ZnHgSSe (R3m) by Stillinger-Weber (force field) => volume 24.0 Å³/atom
La$_3$YAl$_4$O$_{12}$ (Im$\bar{3}$m) by PBEsol => volume 10.5 Å³/atom
Sn4S5Se3 (Cm), at 2 GPa by MACE-MPA-0+D3(BJ) (machine-learned potential) => volume 22.3 Å³/atom
hexagonal BaTiO3 (P63/mmc), -1% uniaxial strain along [1-100] by PET-MAD-S 1.6 (machine-learned potential) => volume 13.1 Å³/atom; vs expt.: unstrained BaTiO3 (P63/mmc): volume 13.21 Å³/atom (296 K, diffraction)
HgB$_2$TiO$_6$ (R$\bar{3}$), -1.5% biaxial strain parallel to (0001) by MACE-MPA-0 (machine-learned potential) => volume 10.7 Å³/atom
2H-WSe2 (P63/mmc) by optB88-vdW => volume 21.2 Å³/atom; vs expt.: volume 20.15 Å³/atom (diffraction)
CuSn3O4 (P4mm), -0.5% biaxial strain in the (001) plane by rev-vdW-DF2 => volume 16.7 Å³/atom
zirconium silicate (ZrSiO$_4$) (Cmmm) by PBE => volume 10.6 Å³/atom; vs expt.: ZrSiO4 (I41/amd): volume 10.91 Å³/atom (diffraction)
IrPtNiAl$_3$ (P4mm) by r²SCAN => volume 13.2 Å³/atom
galena (lead(II) sulfide) by PBE => volume 27.1 Å³/atom; vs expt.: volume 26.15 Å³/atom (diffraction)
Ti2TaNi2PdGe3 (Amm2) by PBEsol => volume 14.2 Å³/atom
CuAu-ordered GaAlN$_2$ by PBE+D3(BJ) => volume 11.0 Å³/atom
TaNbW$_2$ (P2/m), -1% biaxial strain parallel to (001) by MACE-MPA-0 (machine-learned potential) => volume 16.9 Å³/atom
Sn$_2$PbSi (P2$_1$/m) by r²SCAN => volume 32.5 Å³/atom
Zn2SSe (Cm) by Stillinger-Weber (force field) => volume 21.4 Å³/atom
cubic BaFeO$_3$ (Pm$\bar{3}$m), without spin polarization by BLYP => volume 12.5 Å³/atom; vs expt.: BaFeO3 (R3m): volume 13.08 Å³/atom (293 K, diffraction)